First-principles data

MS2 predicts that β-CuPd has a volume of 13 Å³/atom. As measured, it has a volume of 13.34 Å³/atom (diffraction).